DFT results

r2SCAN meta-GGA run on CuAuO2 in C2/m (remark: the magnetic order is undecided) finished: largest atomic moment = 0.19 μB, magnetisation = 0.07 T, size of the spin polarisation at Fermi level = 74 %, lead of parallel spins over the best other order = 0.0 meV per magnetic atom
r2SCAN meta-GGA run on Gd3Pt13Pb2 in Imm2 finished: largest atomic moment = 7.02 μB, magnetisation = 0.25 T, size of the spin polarisation at Fermi level = 1 %, lead of parallel spins over the best other order = 0.0 meV per magnetic atom
r2SCAN meta-GGA run on Fe2HfAl in Fm-3m finished: largest atomic moment = 2.22 μB, magnetisation = 0.00 T, size of the spin polarisation at Fermi level = 0.0 %, lead of parallel spins over the best other order = -63 meV per magnetic atom
r2SCAN meta-GGA run on Li2AgGeO4 in P4/nmm finished: largest atomic moment = 0.39 μB, magnetisation = 0.00 T, size of the spin polarisation at Fermi level = 0.0 %, lead of parallel spins over the best other order = -18 meV per magnetic atom
r2SCAN meta-GGA run on Ti5GeAs2 in Cmcm (remark: the magnetic order is undecided) finished: largest atomic moment = 0.22 μB, magnetisation = 0.06 T, size of the spin polarisation at Fermi level = 11 %, lead of parallel spins over the best other order = 2.9 meV per magnetic atom
r2SCAN+U run on CoMoO(PO4) in C2/c finished: largest atomic moment = 2.61 μB, magnetisation = 0.00 T, lead of parallel spins over the best other order = -35.7 meV per magnetic atom
r2SCAN+U run on Mn3CrO4 in P-42m finished: largest atomic moment = 4.05 μB, magnetisation = 0.12 T, lead of parallel spins over the best other order = -155 meV per magnetic atom
r2SCAN meta-GGA run on Ba2LaRuO6 in P1 finished: largest atomic moment = 1.56 μB, magnetisation = 0.00 T, lead of parallel spins over the best other order = -15 meV per magnetic atom [measured: Ba2LaRuO6 (P-1): ordered moment 1.96 μB (powder, for Ru, neutron diffraction)]
r2SCAN meta-GGA run on CoSi in Pnma finished: largest atomic moment = 0.71 μB, magnetisation = 0.00 T, lead of parallel spins over the best other order = -31.4 meV per magnetic atom
r2SCAN meta-GGA run on ScFe4Al8 in I4/mmm finished: largest atomic moment = 1.93 μB, magnetisation = 0.42 T, size of the spin polarisation at Fermi level = 44 %, lead of parallel spins over the best other order = 9 meV per magnetic atom [measured: ordered moment 1.23 μB (single crystal, for Fe, 8 K, single-crystal neutron diffraction)]
DFT (PBE) run on LiNiFeF6 in Cm finished: largest atomic moment = 3.85 μB, magnetisation = 0.00 T, lead of parallel spins over the best other order = -52 meV per magnetic atom
r2SCAN meta-GGA run on GdCoC4 in Cmmm (remark: the magnetic order is undecided) finished: largest atomic moment = 6.97 μB, magnetisation = 1.17 T, size of the spin polarisation at Fermi level = 47 %, lead of parallel spins over the best other order = 1 meV per magnetic atom
r2SCAN meta-GGA run on Na2FeO3 in C2/m finished: largest atomic moment = 3.06 μB, magnetisation = 0.00 T, lead of parallel spins over the best other order = -42 meV per magnetic atom
r2SCAN+U run on Cs3CoFeO5 in Cmc21 finished: largest atomic moment = 3.49 μB, magnetisation = 0.00 T, lead of parallel spins over the best other order = -387 meV per magnetic atom
r2SCAN meta-GGA run on Fe3PtH in Pm-3m finished: largest atomic moment = 2.71 μB, magnetisation = 1.93 T, size of the spin polarisation at Fermi level = 67 %, lead of parallel spins over the best other order = 102 meV per magnetic atom
r2SCAN meta-GGA run on MnPtO4 in Fdd2 finished: largest atomic moment = 2.43 μB, magnetisation = 0.00 T, lead of parallel spins over the best other order = -19 meV per magnetic atom
r2SCAN meta-GGA run on Ca3Tc4Ru2Si6 in I4/mmm finished: largest atomic moment = 0.75 μB, magnetisation = 0.00 T, size of the spin polarisation at Fermi level = 0.0 %, lead of parallel spins over the best other order = -6 meV per magnetic atom
r2SCAN meta-GGA run on ilmenite-type ZnMnO3 finished: largest atomic moment = 2.52 μB, magnetisation = 0.72 T
r2SCAN+rVV10 run on AgV2Se4 in I4_1/amd finished: largest atomic moment = 1.72 μB, magnetisation = 0.24 T, size of the spin polarisation at Fermi level = 72 %, lead of parallel spins over the best other order = 58 meV per magnetic atom
r2SCAN+U run on K5V10O4F17 in Cmmm finished: largest atomic moment = 2.25 μB, magnetisation = 0.00 T
r2SCAN+U run on Ba2YCrO6 in Fm-3m finished: largest atomic moment = 0.99 μB, magnetisation = 0.08 T, lead of parallel spins over the best other order = 5 meV per magnetic atom
DFT (PBE) run on Li4Mn2As3 in I4/mmm finished: largest atomic moment = 3.37 μB, magnetisation = 0.00 T, size of the spin polarisation at Fermi level = 0.0 %, lead of parallel spins over the best other order = -325 meV per magnetic atom
DFT (PBE) run on MoCrCo2B6 in Amm2 finished: largest atomic moment = 1.08 μB, magnetisation = 0.00 T, size of the spin polarisation at Fermi level = 0.0 %, lead of parallel spins over the best other order = -24 meV per magnetic atom
r2SCAN+rVV10 run on ReCl5 in C222_1 (remark: the magnetic order is undecided) finished: largest atomic moment = 1.15 μB, magnetisation = 0.16 T, lead of parallel spins over the best other order = 1 meV per magnetic atom